Calculated properties

Stillinger-Weber (force field) run on orthorhombic Hg1 S2 Zn1 (space group Pna21) finished: bulk modulus = 70 GPa
PBEsol+DMFT run on rhombohedral Cr3 N1 Pd1 (space group R-3m), Ni_Pd defect, on 1 of 7 sublattice sites finished: largest long-lived d-shell local moment in the paramagnetic state = 1.040 μ_B, maximum instantaneous local moment of a d shell = 2.324 μ_B
PET-MAD-S 1.6 (machine-learned potential) run on monoclinic As1 Ga4 In1 Sb4 (space group Cm) finished: wavenumber of the lowest-lying optical phonon at the Brillouin zone centre (negative if imaginary) = 45.28 cm^-1
HSE06 run on tetragonal Pb4 S1 Te3 (space group P4/mmm) finished: unit cell dimension a = 4.534 Å, unit cell dimension c = 12.74 Å, D_calc = 7.887 g/cc, average distance from each atom to its closest neighbor = 3.113 Å, mean bond length at the Te site for 6-fold coordination = 3.221 Å
r²SCAN+D3(BJ)-ATM run on YPd2Si (space group P63/mmc), (10-10) surface, 14.7 Å film finished: density of states N(E) averaged over approximately EF ± 0.2 eV = 0.447 states/eV per atom
PBEsol run on Ag1 Eu1 F1 Se1, film, in (101) orientation,, thickness ~11 Å, S replacing the outermost Se atoms finished: average distance from each atom to its closest neighbor = 2.520 Å, thickness d from the bottommost to the topmost atom = 10.43 Å, minimum distance d_min from a substitution site to any atom in the rest of the slab = 2.475 Å
PBEsol run on Zr2TiAl3 (space group P63/mmc), neutral Al-on-Ti antisite, 36-atom cell, from the pure elements finished: formation energy = -1.0 eV
PET-MAD-S 1.6 (machine-learned potential) run on Mg2Rh3In (space group P4/mmm) finished: C44 = 80.62 GPa, Poisson's ratio (Voigt–Reuss–Hill average) = 0.240, speed of sound (longitudinal, polycrystalline) = 5.170 km s⁻¹, isotropic aggregate VS = 3.024 km s⁻¹, ΘD (elastic) = 402.2 K
SevenNet-l3i5 (machine-learned potential) run on tetragonal Ba2 Ca1 Cu2 O6 Zn1 (space group P4/mmm) (remark: without LO-TO splitting) finished: highest-frequency Γ mode without LO–TO splitting = 771 cm^-1
HSE06 run on monoclinic Ba2 O2 S2 Si1 (space group P21/m), (010) slab, t_film = 15.1 Å finished: surface energy σ = 0.4 J/m²
EAM (force field) run on rhombohedral Au1 Cu1 Pt2 (space group R-3m) finished: C44 = 34.66 GPa, Poisson's ratio (Voigt–Reuss–Hill average) = 0.399, speed of sound (longitudinal, polycrystalline) = 3.757 km s⁻¹, isotropic aggregate VS = 1.543 km s⁻¹, ΘD (elastic) = 213.1 K
HSE06 run on orthorhombic Hg1 Se2 Tl2 (space group Pbam) finished: calculated bandgap energy = 1.6 eV
HSE06 run on monoclinic CsSnCl3, (001) slab, t_film = 15.3 Å finished: calculated bandgap energy = 3.5 eV [experiment: CsSnCl3 (P21/c): optical gap = 3.33 eV (at room temperature, by UV-visible absorption spectroscopy, on a powder)]
SCAN0 run on monoclinic Cd4 Mg1 S8 Zn3 (space group Cm) finished: calculated largest energy gap near the Fermi level = 3.547 eV, calculated energy gap between occupied and unoccupied states = 3.547 eV
r2SCAN run on rhombohedral Cr1 Mn3 Ta2 (space group R-3m) (remark: doubtful) finished: density of states N(E) averaged over approximately EF ± 0.4 eV = 0.751 states/eV per atom, spin polarization ratio near the Fermi energy = 25.34 %, largest on-site spin moment = 2.339 μ_B
r²SCAN+rVV10 run on monoclinic Cr1 Mn4 O8 (space group C2/m) (remark: not the ground state) finished: density of states N(E) averaged over approximately EF ± 0.4 eV = 0.208 states/eV per atom, spin polarization ratio near the Fermi energy = 6.66 %, largest on-site spin moment = 4.190 μ_B
r2SCAN run on In2Ga3P4As (space group Cm), (010) surface, 8.0 Å film finished: ionization potential (IP) = 5.4 eV
HSE06 run on PbSnSeTe (space group R-3m), P substituting for Te (next to 6 Sn), 1 in 8 (remark: doubtful: it includes the strain energy of another functional's geometry) finished: substitution energy = 1.3 eV
HSE06 run on BaCa3Pd, (10-10) film, about 14 Å thick (on the ordered crystal's own axes), with Eu for the outermost Ba finished: density of states N(E) averaged over approximately EF ± 0.2 eV = 0.644 states/eV per atom, spin polarization ratio near the Fermi energy = 11.58 %, largest on-site spin moment = 7.200 μ_B
PBEsol run on orthorhombic F5 K1 Zr1 (space group Immm), (001) slab, t_film = 4.6 Å finished: ionization potential (IP) = 9.0 eV
PBEsol run on monoclinic Al4 Nb1 Ni2 Ta1 (space group Cm) finished: wavenumber of the lowest-lying optical phonon at the Brillouin zone centre (negative if imaginary) = 69.91 cm^-1
MACE-MPA-0 (machine-learned potential) run on tetragonal Co2 Ni1 Pd2 (space group I4mm) finished: volume = 13 Å3/atom
PBEsol run on monoclinic O4 Pt1 Ru1 (space group P21/c), neutral Va_O defect (next to 2 Pt and 1 Ru), 24-atom cell, chemical potentials of the pure elements finished: formation energy = 2.5 eV
GAM run on trigonal Ga1 In5 S2 Se4 (space group P3m1), neutral Va_In defect (site 3 of 5), 36-atom cell, chemical potentials of the pure elements (remark: doubtful: it includes the strain energy of another functional's geometry) finished: formation energy = 1.8 eV
HSE06 run on Rb2LiCrI6 (space group P-3m1), (10-10) surface, 6.8 Å film finished: largest on-site spin moment = 3.290 μ_B
HSE06 run on tetragonal Al2 As1 B1 P2 (space group I-4m2), (100) slab, t_film = 7.3 Å finished: calculated direct gap Eg,dir = 1.544 eV
r2SCAN run on tetragonal Co1 Cu1 Hf2 (space group P4/mmm) finished: volume = 16 Å3/atom
PBEsol run on monoclinic Nb5 V1 (space group C2/m), Mo_Nb defect (site 3 of 3), on 1 of 20 sublattice sites finished: density of states N(E) averaged over approximately EF ± 0.4 eV = 1.388 states/eV per atom
SOGGA run on monoclinic Ga2 H2 K1 Rb1 (space group Cm) finished: volume = 22 Å3/atom
r2SCAN run on rhombohedral Bi2 Na1 O6 Sc1 (space group R3), Te_Bi defect (site 1 of 2), 12.5% Te substitution finished: unit cell dimension a = 5.593 Å, unit cell dimension c = 15.53 Å, average distance from the dopant site to its 6 nearest neighbors = 1.955 Å, ΔV_atom/V_atom = -0.103 %
HSE12s run on MoRu2, (0001) film, about 13 Å thick, with Co for the outermost Ru (remark: doubtful) finished: workfunction = 3.6 eV
r²SCAN+SOC run on tetragonal Ag1 Au2 Zn1 (space group P4/mmm), (110) slab, t_film = 6.3 Å (remark: doubtful) finished: density of states N(E) averaged over approximately EF ± 0.2 eV = 0.261 states/eV per atom